Relaxed structures from a DFT study of P on O's site in SrBi2Ta2O9 (Cmc21)

They can include metastable forms and reference structures, such as a clean host or a free molecule. Learned potentials proposed many of the starting structures, and made any amorphous part.

A periodic cell (Bi16O71PSr8Ta16, charge +6, atomic moments summing to 0.6 μB), relaxed in r2SCAN with forces of up to 0.13 eV/Å left:
112
Lattice="0 0 -11.1166 0 11.1055 -5.5583 12.5713 -2.7764 0" pbc="T T T"
O 10.477 8.374 -15.455
O 1.751 8.371 -15.386
O 6.292 8.662 -15.174
O 12.544 3.985 -14.093
O 8.619 4.556 -14.133
O 3.994 7.263 -14.063
Ta 10.507 4.161 -13.971
Sr 12.541 6.859 -13.991
Ta 2.108 6.967 -14
Bi 5.106 4.247 -13.757
Bi 7.684 6.798 -13.475
Bi 5.03 9.516 -13.428
O 10.514 2.684 -12.693
O 1.965 5.516 -12.71
O 10.428 8.226 -12.706
O 1.65 2.666 -12.604
O 10.86 5.491 -12.605
O 1.709 8.291 -12.612
O 6.223 2.71 -12.537
O 6.325 5.491 -12.365
O 6.353 8.196 -12.293
O 3.876 3.812 -11.767
Bi 4.549 1.664 -11.722
O 8.605 1.001 -11.374
Ta 2.059 4.177 -11.251
O 8.639 6.369 -11.273
O 3.988 9.287 -11.273
O 0.002 9.959 -11.278
Sr 12.532 -1.411 -11.235
Ta 10.442 1.342 -11.206
O 0.039 4.309 -11.186
Sr 0.011 6.892 -11.219
Ta 10.538 6.909 -11.181
Ta 2.14 9.698 -11.234
Bi 7.556 -1.384 -11.088
Bi 7.566 4.466 -10.777
Bi 5.016 7.105 -10.85
O 2.232 0.073 -9.935
O 10.469 2.809 -9.923
O 2.206 5.582 -9.935
O 10.39 8.361 -9.908
O 10.829 -0.018 -9.818
O 1.966 2.773 -9.817
O 5.24 2.892 -9.754
O 10.924 5.561 -9.829
O 1.781 8.352 -9.825
O 6.226 5.62 -9.546
O 6.24 8.352 -9.541
O 5.728 0.517 -9.183
P 5.125 1.826 -8.674
O 8.617 4.582 -8.593
O 0.066 1.12 -8.481
O 0.033 6.662 -8.506
Ta 10.373 -1.399 -8.426
O 8.537 -1.009 -8.426
Ta 1.923 1.345 -8.446
Sr 0.003 4.161 -8.433
Ta 10.45 4.157 -8.44
Ta 2.023 6.963 -8.437
O 4.008 7.051 -8.356
Sr 0.002 9.697 -8.404
Bi 4.662 4.869 -7.954
Bi 7.646 6.771 -7.993
Bi 5.006 9.496 -8.012
Bi 7.859 0.965 -7.719
O 5.702 2.382 -7.369
O 2.274 -0.099 -7.193
O 10.419 2.668 -7.17
O 2.092 5.426 -7.18
O 10.864 -0.092 -7.082
O 1.875 2.68 -7.051
O 10.877 5.478 -7.057
O 1.718 8.269 -7.05
O 10.534 8.262 -7.139
O 6.292 5.566 -6.779
O 6.397 8.306 -6.79
O 6.359 -0.179 -6.658
O 8.63 6.621 -5.814
O 3.969 9.304 -5.813
O 8.653 0.946 -5.739
O 12.553 1.556 -5.749
O 4.022 4.025 -5.708
Ta 10.521 6.913 -5.657
Ta 2.131 9.702 -5.652
O 0.025 9.935 -5.682
Sr 12.555 -1.385 -5.616
Ta 10.568 1.38 -5.631
Ta 2.174 4.162 -5.638
Sr 0.017 6.926 -5.626
Bi 7.528 -1.312 -5.1
Bi 7.683 4.484 -5.125
Bi 5.026 7.25 -5.117
Bi 4.97 1.496 -4.975
O 2.152 0.065 -4.411
O 10.472 2.806 -4.359
O 2.046 5.621 -4.361
O 10.836 -0.001 -4.262
O 1.761 2.807 -4.284
O 10.823 5.568 -4.292
O 6.341 2.914 -4.175
O 6.4 5.789 -3.98
O 6.238 0.042 -3.893
O 0.012 1.111 -2.999
Ta 10.423 -1.376 -2.858
Ta 1.98 1.377 -2.9
O 3.969 1.708 -2.886
Sr 0.003 4.191 -2.863
O 8.569 -1.057 -2.782
Bi 7.601 1.228 -2.403
O 2.123 -0.089 -1.61
O 10.9 -0.054 -1.499
O 6.234 -0.078 -1.183

A periodic cell (Bi16O71PSr8Ta16, charge -1), relaxed in r2SCAN with forces of up to 0.13 eV/Å left:
112
Lattice="0 0 -11.1166 0 11.1055 -5.5583 12.5713 -2.7764 0" pbc="T T T"
O 10.486 8.413 -15.52
O 6.255 8.437 -15.222
O 12.534 3.89 -14.056
O 8.626 4.588 -14.057
O 3.928 7.367 -14.103
Ta 10.476 4.18 -13.998
Ta 2.091 6.98 -14.02
Sr 0.021 9.768 -14.02
Bi 5.085 3.999 -13.596
Bi 5.025 9.553 -13.633
Bi 7.595 6.747 -13.521
O 10.433 2.67 -12.759
O 10.482 8.241 -12.755
O 2.07 5.52 -12.692
O 1.671 8.362 -12.676
O 1.689 2.706 -12.581
O 10.894 5.499 -12.62
O 6.401 2.749 -12.424
O 6.273 5.482 -12.335
O 6.383 8.227 -12.309
O 8.597 0.978 -11.353
O 3.963 3.83 -11.373
O 8.63 6.521 -11.38
O 12.54 1.603 -11.273
O 3.934 9.383 -11.35
Sr 0.02 1.392 -11.185
Ta 10.445 1.376 -11.236
Ta 2.129 4.138 -11.25
Sr 0.001 6.917 -11.235
Ta 10.481 6.929 -11.238
O 12.526 7.167 -11.228
Ta 2.099 9.721 -11.229
Bi 5.109 1.502 -10.866
Bi 5.099 7.095 -10.855
Bi 7.556 -1.217 -10.79
Bi 7.55 4.327 -10.747
O 10.358 2.852 -9.981
O 10.415 8.403 -9.96
O 2.084 5.591 -9.947
O 1.681 8.342 -9.888
P 3.038 -0.117 -9.761
O 10.835 0.058 -9.831
O 1.771 2.857 -9.776
O 10.821 5.596 -9.845
O 6.313 0.095 -9.564
O 6.312 5.686 -9.589
O 6.325 8.397 -9.595
O 6.293 2.872 -9.508
O 8.623 -1.031 -8.551
O 0.031 1.177 -8.573
O 12.504 3.859 -8.627
O 3.92 7.312 -8.566
Ta 10.471 4.171 -8.459
O 8.609 4.538 -8.536
Ta 2.085 6.919 -8.504
Sr 12.537 6.971 -8.493
Ta 10.477 -1.364 -8.447
Sr 12.533 1.401 -8.448
Ta 2.135 1.551 -8.288
Bi 5.005 9.468 -8.059
Bi 7.56 1.261 -7.988
O 3.911 2.055 -7.97
Bi 5.045 4.016 -7.964
Bi 7.586 6.778 -8.021
O 10.464 2.678 -7.193
O 1.462 8.205 -7.187
O 10.48 8.22 -7.191
O 2.055 5.51 -7.137
O 10.878 5.494 -7.059
O 10.882 -0.065 -7.043
O 1.942 0.1 -6.957
O 1.495 2.851 -6.953
O 6.26 -0.005 -6.785
O 6.368 2.757 -6.751
O 6.343 5.503 -6.759
O 6.33 8.224 -6.849
O 3.83 8.91 -6.159
O 8.612 1.01 -5.796
Ta 2.063 9.541 -5.818
Ta 10.463 1.384 -5.653
O 3.951 3.874 -5.749
Sr 12.509 4.114 -5.652
O 8.635 6.6 -5.738
Ta 10.475 6.931 -5.666
O 0.04 9.984 -5.681
Sr 12.556 -1.407 -5.601
O 12.509 1.667 -5.599
Ta 2.104 4.181 -5.633
Bi 7.526 -1.214 -5.26
Bi 5.082 1.559 -5.295
Bi 5.076 7.049 -5.307
Bi 7.585 4.344 -5.193
O 10.353 2.884 -4.411
O 1.618 8.248 -4.37
O 2.105 0.008 -4.292
O 10.805 0.055 -4.255
O 1.739 2.806 -4.255
O 2.095 5.593 -4.318
O 10.876 5.601 -4.282
O 6.276 0.092 -4.049
O 6.337 2.851 -4.033
O 6.297 5.61 -3.977
O 12.55 -1.607 -2.971
Ta 10.446 -1.38 -2.879
O 8.591 -1.049 -2.946
Ta 2.131 1.386 -2.882
O 3.964 1.751 -2.917
Sr 0.002 4.148 -2.86
Bi 7.534 1.188 -2.465
O 2.062 -0.11 -1.611
O 10.853 -0.081 -1.481
O 6.217 -0.088 -1.217

A periodic cell (Bi16O71PSr8Ta16, charge +1), relaxed in r2SCAN with forces of up to 0.17 eV/Å left:
112
Lattice="0 0 -11.1166 0 11.1055 -5.5583 12.5713 -2.7764 0" pbc="T T T"
O 10.361 8.378 -15.47
O 6.271 8.449 -15.136
O 12.541 3.907 -14.068
O 8.607 4.539 -14.123
O 3.91 7.392 -14.111
Ta 10.45 4.173 -14.018
Sr 12.512 6.929 -13.962
Ta 2.069 6.991 -14.009
Bi 5.079 3.993 -13.551
Bi 7.576 6.771 -13.506
Bi 5.06 9.56 -13.514
O 1.666 2.748 -12.653
O 10.427 2.733 -12.694
O 2.042 5.516 -12.712
O 10.544 8.286 -12.709
O 10.861 5.515 -12.646
O 1.672 8.318 -12.64
O 6.477 2.824 -12.417
O 6.26 5.497 -12.329
O 6.432 8.194 -12.221
O 3.951 3.878 -11.391
O 8.625 6.563 -11.378
Sr 12.487 -1.303 -11.272
O 8.585 1.023 -11.348
O 12.523 1.601 -11.254
Ta 2.112 4.129 -11.287
O 12.56 7.174 -11.252
O 3.943 9.358 -11.257
Ta 10.427 1.403 -11.223
Sr 12.548 4.137 -11.24
Ta 10.465 6.93 -11.243
Ta 2.107 9.701 -11.232
Bi 7.517 -1.201 -10.791
Bi 7.56 4.329 -10.764
Bi 5.081 7.099 -10.819
Bi 5.097 1.576 -10.738
P 3.635 -0.587 -10.132
O 1.74 2.735 -9.915
O 10.38 2.827 -9.897
O 2.085 5.551 -9.929
O 10.839 5.57 -9.876
O 1.699 8.333 -9.88
O 10.432 8.352 -9.911
O 10.809 0.023 -9.844
O 6.284 5.676 -9.576
O 6.388 0.151 -9.513
O 6.295 8.423 -9.535
O 6.44 2.943 -9.413
O 0.111 1.069 -8.681
O 3.915 1.734 -8.605
O 12.538 3.911 -8.563
Sr 12.504 6.982 -8.577
Ta 10.405 -1.368 -8.461
Sr 12.532 1.425 -8.483
O 8.637 4.626 -8.466
Ta 2.101 6.89 -8.523
O 3.916 7.309 -8.497
O 8.593 -1.056 -8.429
Ta 2.048 1.504 -8.356
Ta 10.464 4.205 -8.438
Bi 5.059 9.582 -8.076
Bi 7.567 1.309 -7.976
Bi 5.066 4.046 -7.998
Bi 7.512 6.812 -8.01
O 2.095 -0.066 -7.2
O 2.049 5.485 -7.152
O 10.927 -0.045 -7.091
O 10.489 2.734 -7.129
O 1.655 2.752 -7.062
O 10.926 5.568 -7.057
O 1.562 8.24 -7.133
O 10.497 8.273 -7.123
O 6.294 2.728 -6.753
O 6.255 5.5 -6.789
O 6.271 8.286 -6.771
O 6.297 0.037 -6.705
O 3.938 3.796 -5.813
O 8.554 6.59 -5.763
O 3.812 9.279 -5.766
Ta 1.77 9.582 -5.822
O 8.63 1.017 -5.726
Ta 10.464 1.353 -5.676
Sr 12.476 4.052 -5.668
O 0.016 4.362 -5.671
Ta 10.364 6.93 -5.661
Sr 12.536 -1.401 -5.605
Ta 2.119 4.203 -5.626
O 12.546 7.32 -5.532
Bi 5.071 1.521 -5.251
Bi 7.552 -1.206 -5.209
Bi 7.517 4.315 -5.207
Bi 5.049 7.083 -5.197
O 2.085 0.051 -4.375
O 10.468 2.805 -4.362
O 10.82 0.006 -4.299
O 1.743 2.795 -4.298
O 2.158 5.609 -4.347
O 10.84 5.582 -4.318
O 1.553 8.29 -4.347
O 6.238 0.048 -3.966
O 6.318 2.819 -4.029
O 6.252 5.623 -4.001
O 12.532 -1.595 -2.983
O 8.583 -1.072 -2.959
Ta 10.434 -1.374 -2.884
Ta 2.107 1.401 -2.906
Sr 12.534 1.385 -2.889
O 3.945 1.702 -2.877
Bi 7.552 1.244 -2.415
O 1.935 -0.082 -1.597
O 10.811 -0.018 -1.521
O 6.24 -0.065 -1.198

A periodic cell (Bi16O71PSr8Ta16, charge +3), relaxed in r2SCAN with forces of up to 0.23 eV/Å left:
112
Lattice="0 0 -11.1166 0 11.1055 -5.5583 12.5713 -2.7764 0" pbc="T T T"
O 10.424 8.37 -15.47
O 1.954 8.751 -15.168
O 6.382 8.339 -15.142
P 3.006 10.062 -15.033
O 0.095 6.831 -14.184
O 8.603 4.453 -14.09
O 3.987 7.286 -14.053
Ta 10.443 4.193 -14.036
Sr 12.456 6.95 -13.956
Ta 2.136 6.918 -13.934
Bi 5.019 3.963 -13.548
Bi 7.597 6.69 -13.506
Bi 5.247 9.504 -13.452
O 2.104 5.387 -12.824
O 10.585 2.781 -12.692
O 10.845 5.536 -12.669
O 10.489 8.307 -12.693
O 1.654 2.706 -12.639
O 1.733 8.216 -12.527
O 6.304 2.685 -12.336
O 6.27 5.415 -12.337
O 6.492 8.151 -12.191
O 8.595 1.127 -11.383
O 3.937 3.768 -11.36
O 8.611 6.5 -11.358
Sr 12.447 -1.322 -11.255
Ta 2.084 4.076 -11.269
O 3.967 9.416 -11.333
Ta 10.436 1.414 -11.235
Sr 12.516 4.162 -11.21
O 0.003 4.371 -11.249
Ta 10.438 6.931 -11.245
O 12.533 7.138 -11.243
Ta 2.119 9.7 -11.235
Bi 7.485 -1.27 -10.819
Bi 5.046 1.545 -10.763
Bi 7.527 4.289 -10.774
Bi 5.078 7.053 -10.79
O 2.109 5.646 -10.063
O 10.789 0.039 -9.87
O 1.737 2.725 -9.891
O 10.456 2.833 -9.89
O 10.808 5.563 -9.873
O 10.41 8.35 -9.898
O 1.731 8.454 -9.771
O 6.284 0.071 -9.553
O 6.266 5.624 -9.569
O 6.289 2.849 -9.544
O 6.317 8.418 -9.536
O 0.042 1.126 -8.649
O 3.896 1.71 -8.553
Ta 2.126 6.888 -8.58
Sr 12.441 6.986 -8.603
O 3.956 7.282 -8.608
Ta 10.404 -1.355 -8.468
O 8.581 -1.024 -8.465
Sr 12.516 1.44 -8.474
O 8.589 4.543 -8.475
O 0.025 6.753 -8.52
Ta 10.427 4.21 -8.448
Ta 2.029 1.487 -8.344
Bi 5.112 9.594 -8.133
Bi 7.549 1.249 -8.008
Bi 4.992 3.995 -7.983
Bi 7.48 6.776 -7.995
O 2.136 5.39 -7.313
O 1.959 -0.105 -7.204
O 10.902 -0.016 -7.105
O 10.506 2.772 -7.119
O 10.87 5.592 -7.084
O 10.52 8.319 -7.11
O 1.666 2.721 -7.018
O 1.797 8.122 -6.955
O 6.296 2.723 -6.782
O 6.21 5.489 -6.765
O 6.258 8.298 -6.765
O 6.338 0.008 -6.69
Ta 1.878 9.729 -6.034
O 8.631 1.07 -5.755
O 3.926 3.786 -5.798
O 8.532 6.629 -5.778
Sr 12.515 -1.414 -5.658
Ta 10.469 1.376 -5.691
Sr 12.469 4.131 -5.688
Ta 2.107 4.297 -5.69
O 0.041 4.434 -5.744
Ta 10.333 6.942 -5.686
O 0.06 9.999 -5.658
O 3.805 9.714 -5.349
Bi 7.607 -1.209 -5.176
Bi 5.037 1.518 -5.242
Bi 7.481 4.24 -5.248
Bi 5.082 7.015 -5.155
O 2.09 0.151 -4.462
O 2.172 5.837 -4.531
O 10.848 0.019 -4.324
O 10.532 2.806 -4.345
O 1.702 2.957 -4.273
O 10.808 5.597 -4.335
O 6.228 0.015 -3.963
O 6.302 2.809 -4.022
O 6.253 5.565 -4.01
O 12.549 -1.597 -3.01
O 8.599 -1.017 -2.965
Ta 2.077 1.52 -3.036
O 3.933 1.772 -2.996
Ta 10.449 -1.349 -2.899
Sr 12.503 1.447 -2.891
Bi 7.547 1.238 -2.404
O 2.068 -0.039 -1.715
O 10.827 0.015 -1.539
O 6.261 -0.084 -1.229

A periodic cell (Bi16O71PSr8Ta16, atomic moments summing to 0.6 μB), relaxed in r2SCAN with forces of up to 0.26 eV/Å left:
112
Lattice="0 0 -11.1166 0 11.1055 -5.5583 12.5713 -2.7764 0" pbc="T T T"
O 1.653 8.316 -15.458
O 10.487 8.405 -15.51
O 6.264 8.437 -15.212
O 12.543 3.908 -14.07
O 3.93 7.382 -14.074
Ta 10.471 4.182 -13.998
O 8.621 4.579 -14.049
Ta 2.099 6.984 -13.999
Sr 12.561 6.987 -14.007
Bi 5.074 4 -13.599
Bi 5.073 9.537 -13.599
Bi 7.595 6.731 -13.538
O 10.46 2.68 -12.746
O 2.083 5.518 -12.69
O 10.479 8.25 -12.745
O 1.654 8.351 -12.66
O 1.673 2.715 -12.6
O 10.889 5.507 -12.621
O 6.369 2.716 -12.403
O 6.278 5.471 -12.338
O 6.378 8.226 -12.322
O 8.598 0.982 -11.356
O 3.959 3.795 -11.385
O 8.623 6.529 -11.372
O 3.933 9.374 -11.372
O 12.552 1.594 -11.256
Ta 2.126 4.125 -11.263
Sr 0 1.389 -11.197
Ta 10.441 1.375 -11.233
Sr 12.555 4.134 -11.238
Ta 10.473 6.931 -11.238
O 12.535 7.18 -11.232
Ta 2.099 9.707 -11.228
Bi 5.165 1.537 -10.876
Bi 7.559 -1.216 -10.79
Bi 5.101 7.085 -10.849
Bi 7.574 4.347 -10.741
O 10.359 2.842 -9.971
O 10.415 8.398 -9.951
O 2.102 5.558 -9.937
O 10.822 5.592 -9.852
O 1.691 8.332 -9.893
P 3.05 -0.126 -9.764
O 10.833 0.051 -9.835
O 1.788 2.799 -9.807
O 6.325 0.108 -9.57
O 6.315 5.682 -9.585
O 6.326 8.394 -9.6
O 6.296 2.875 -9.528
O 0.03 1.181 -8.562
O 12.507 3.86 -8.641
O 3.915 7.311 -8.568
O 8.618 -1.024 -8.545
Sr 12.52 1.406 -8.459
Ta 10.472 4.171 -8.459
O 8.609 4.539 -8.544
Ta 2.086 6.896 -8.519
Sr 12.512 6.97 -8.513
Ta 10.469 -1.361 -8.445
Ta 2.109 1.586 -8.257
Bi 5.007 9.47 -8.061
Bi 7.574 1.252 -7.982
O 3.898 2.063 -7.977
Bi 5.044 4.017 -7.961
Bi 7.588 6.781 -8.017
O 10.472 2.686 -7.184
O 1.444 8.197 -7.201
O 10.474 8.228 -7.183
O 2.047 5.512 -7.135
O 10.876 5.497 -7.062
O 10.882 -0.056 -7.047
O 1.981 0.047 -7.041
O 1.484 2.861 -6.942
O 6.272 -0.018 -6.782
O 6.367 2.753 -6.754
O 6.339 5.506 -6.756
O 6.329 8.23 -6.845
O 3.818 8.916 -6.173
Ta 2.03 9.504 -5.867
O 8.613 1.01 -5.794
O 3.944 3.876 -5.751
Ta 10.462 1.386 -5.651
O 8.625 6.599 -5.74
Ta 10.462 6.931 -5.666
O 0.031 9.976 -5.691
Sr 12.535 -1.402 -5.592
O 12.512 1.671 -5.585
Sr 12.499 4.114 -5.635
Ta 2.103 4.201 -5.618
Bi 5.087 1.558 -5.292
Bi 5.082 7.053 -5.306
Bi 7.539 -1.215 -5.246
Bi 7.581 4.338 -5.197
O 10.353 2.878 -4.4
O 2.109 0.013 -4.305
O 10.806 0.048 -4.259
O 1.738 2.82 -4.251
O 2.106 5.633 -4.329
O 10.865 5.599 -4.285
O 6.284 0.094 -4.048
O 6.334 2.853 -4.022
O 6.296 5.61 -3.98
O 12.553 -1.617 -2.97
Ta 10.444 -1.378 -2.877
O 8.588 -1.041 -2.947
Ta 2.127 1.396 -2.891
Sr 12.558 1.381 -2.861
O 3.957 1.76 -2.922
Bi 7.541 1.18 -2.475
O 2.086 -0.073 -1.556
O 10.853 -0.075 -1.486
O 6.22 -0.077 -1.214

A periodic cell (Bi16O71PSr8Ta16, charge +2, atomic moments summing to 0.7 μB), relaxed in r2SCAN with forces of up to 0.34 eV/Å left:
112
Lattice="0 0 -11.1166 0 11.1055 -5.5583 12.5713 -2.7764 0" pbc="T T T"
O 10.35 8.375 -15.471
O 1.594 8.354 -15.443
O 6.287 8.442 -15.131
O 12.552 3.922 -14.084
O 8.601 4.525 -14.123
O 3.917 7.4 -14.103
Ta 10.449 4.172 -14.02
Sr 12.5 6.924 -13.955
Ta 2.082 6.984 -13.998
Bi 5.065 3.982 -13.543
Bi 7.575 6.75 -13.526
Bi 5.122 9.537 -13.444
O 1.667 2.748 -12.66
O 10.453 2.732 -12.698
O 2.077 5.501 -12.724
O 10.546 8.284 -12.708
O 10.847 5.512 -12.643
O 1.667 8.301 -12.629
O 6.419 2.762 -12.373
O 6.272 5.475 -12.334
O 6.407 8.19 -12.255
O 8.592 1.026 -11.358
O 3.955 3.808 -11.37
O 8.613 6.579 -11.364
Sr 12.483 -1.306 -11.274
O 12.541 1.595 -11.258
Ta 2.108 4.114 -11.285
O 12.567 7.173 -11.254
O 3.951 9.353 -11.309
Ta 10.431 1.401 -11.225
Sr 12.542 4.137 -11.239
Ta 10.457 6.931 -11.245
Ta 2.105 9.696 -11.242
Bi 7.532 -1.21 -10.79
Bi 7.585 4.367 -10.758
Bi 5.072 7.087 -10.8
Bi 5.151 1.637 -10.745
P 3.632 -0.577 -10.135
O 1.73 2.73 -9.914
O 10.401 2.825 -9.901
O 2.102 5.556 -9.95
O 10.832 5.57 -9.878
O 1.716 8.339 -9.881
O 10.441 8.356 -9.914
O 10.811 0.024 -9.846
O 6.283 5.667 -9.566
O 6.306 8.417 -9.55
O 6.403 0.158 -9.536
O 6.394 2.936 -9.477
O 0.1 1.067 -8.683
O 3.902 1.714 -8.619
O 12.548 3.922 -8.565
Sr 12.497 6.967 -8.584
Ta 10.414 -1.369 -8.461
Sr 12.529 1.428 -8.483
O 8.626 4.596 -8.493
Ta 2.107 6.881 -8.535
O 3.926 7.306 -8.523
O 8.601 -1.039 -8.417
Ta 2.039 1.507 -8.352
Ta 10.464 4.201 -8.438
Bi 5.092 9.579 -8.097
Bi 7.582 1.268 -7.969
Bi 5.046 4.036 -7.969
Bi 7.513 6.799 -8
O 2.1 -0.096 -7.239
O 2.066 5.474 -7.171
O 10.935 -0.046 -7.091
O 10.492 2.732 -7.132
O 10.908 5.562 -7.061
O 1.589 8.238 -7.133
O 10.466 8.271 -7.129
O 1.657 2.744 -7.048
O 6.292 2.705 -6.769
O 6.248 5.488 -6.779
O 6.269 8.275 -6.775
O 6.314 -0.007 -6.714
O 3.936 3.787 -5.808
O 8.539 6.575 -5.755
Ta 1.743 9.583 -5.838
O 8.637 0.996 -5.735
Ta 10.474 1.351 -5.675
Sr 12.474 4.06 -5.662
O 0.021 4.371 -5.682
Ta 10.351 6.929 -5.661
O 3.826 9.354 -5.737
Sr 12.53 -1.402 -5.604
Ta 2.113 4.211 -5.627
O 12.522 7.308 -5.564
Bi 7.583 -1.206 -5.199
Bi 5.067 1.526 -5.234
Bi 7.525 4.301 -5.205
Bi 5.072 7.067 -5.191
O 2.096 0.051 -4.377
O 10.469 2.804 -4.365
O 2.156 5.642 -4.374
O 10.839 0.008 -4.298
O 1.737 2.812 -4.289
O 10.833 5.581 -4.319
O 6.256 0.05 -3.978
O 6.309 2.83 -4.015
O 6.257 5.62 -4.003
O 12.539 -1.614 -2.976
O 8.592 -1.041 -2.978
Ta 10.444 -1.376 -2.882
Ta 2.105 1.408 -2.914
Sr 12.532 1.395 -2.886
O 3.947 1.712 -2.909
Bi 7.573 1.217 -2.423
O 1.966 -0.048 -1.552
O 10.818 -0.02 -1.523
O 6.268 -0.087 -1.218

A periodic cell (Bi16O71PSr8Ta16, charge +5), relaxed in r2SCAN with forces of up to 0.26 eV/Å left:
112
Lattice="0 0 -11.1166 0 11.1055 -5.5583 12.5713 -2.7764 0" pbc="T T T"
O 10.442 8.36 -15.435
O 1.98 8.547 -15.284
O 6.113 8.452 -15.116
O 8.606 4.505 -14.121
O 0.028 6.84 -14.141
O 3.982 6.85 -14.129
Ta 10.45 4.174 -14.015
Ta 2.07 6.936 -13.987
Sr 12.533 6.867 -13.942
Bi 5.105 4.26 -13.781
Bi 7.732 6.752 -13.431
Bi 4.843 8.986 -13.157
O 1.905 5.446 -12.762
O 10.58 2.763 -12.664
O 10.499 8.299 -12.683
O 1.684 2.713 -12.583
O 6.425 2.846 -12.553
O 10.847 5.518 -12.648
O 1.902 8.251 -12.549
O 6.336 5.463 -12.383
O 6.617 8.138 -12.11
O 3.94 3.979 -11.504
O 8.55 1.15 -11.416
O 8.662 6.484 -11.371
Sr 12.436 -1.314 -11.28
Bi 4.906 1.96 -11.346
Ta 2.033 4.143 -11.274
O 0 9.923 -11.301
Ta 10.38 1.397 -11.209
Sr 12.54 4.134 -11.218
Ta 10.5 6.931 -11.218
O 12.569 1.53 -11.148
Ta 2.108 9.708 -11.147
Bi 7.324 -1.36 -10.98
O 3.95 9.456 -10.882
O 3.818 -0.812 -10.792
Bi 7.534 4.249 -10.847
Bi 5.035 7.012 -10.619
O 2.111 5.646 -10.006
O 5.939 0.142 -9.851
O 10.44 2.838 -9.868
O 10.44 8.333 -9.858
O 10.741 0.005 -9.839
O 1.904 2.769 -9.815
O 6.095 2.943 -9.76
O 10.878 5.573 -9.849
O 1.654 8.395 -9.774
P 4.498 -0.322 -9.457
O 6.296 5.608 -9.522
O 6.33 8.413 -9.51
O 3.784 1.038 -9.091
O 0.161 1.042 -8.687
O 3.957 7.226 -8.6
Ta 10.279 -1.368 -8.456
Sr 12.486 1.439 -8.46
O 0.03 6.735 -8.463
Ta 2.082 6.867 -8.524
Sr 12.505 7.016 -8.499
O 8.485 -1.082 -8.405
Ta 10.44 4.227 -8.434
O 8.614 4.625 -8.428
Ta 1.945 1.452 -8.322
Bi 5.058 9.674 -8.274
Bi 5.093 4.115 -8.056
Bi 7.564 6.801 -7.994
Bi 7.444 1.146 -7.92
O 2.169 -0.135 -7.228
O 2.074 5.409 -7.226
O 10.892 -0.062 -7.119
O 10.511 2.782 -7.111
O 10.926 5.602 -7.05
O 10.583 8.307 -7.063
O 1.735 2.686 -6.987
O 1.834 8.233 -6.979
O 6.162 -0.23 -6.852
O 6.228 2.677 -6.882
O 6.267 5.488 -6.801
O 6.207 8.331 -6.746
O 8.574 1.076 -5.984
O 8.551 6.652 -5.783
Ta 1.97 9.622 -5.777
Ta 10.458 1.363 -5.71
O 12.525 1.541 -5.724
O 3.95 3.873 -5.676
Sr 12.482 4.076 -5.678
Sr 12.475 -1.38 -5.556
Ta 2.115 4.222 -5.624
Ta 10.365 6.928 -5.647
O 0.163 10.037 -5.487
Bi 7.52 -1.276 -5.34
Bi 7.579 4.248 -5.271
Bi 4.96 1.58 -5.177
Bi 5.047 6.967 -5.179
O 2 5.73 -4.48
O 1.981 0.123 -4.379
O 10.679 0 -4.312
O 10.465 2.775 -4.342
O 10.824 5.578 -4.322
O 1.72 2.888 -4.235
O 6.224 0.039 -4.058
O 6.317 2.867 -4.117
O 6.342 5.615 -4.075
O 12.529 -1.526 -2.954
O 3.944 1.712 -2.994
Ta 10.394 -1.364 -2.858
Ta 2.067 1.443 -2.902
Sr 12.483 1.4 -2.897
O 8.55 -1.082 -2.786
Bi 7.625 1.177 -2.499
O 2.036 -0.029 -1.543
O 10.799 0.025 -1.514
O 6.247 -0.043 -1.362
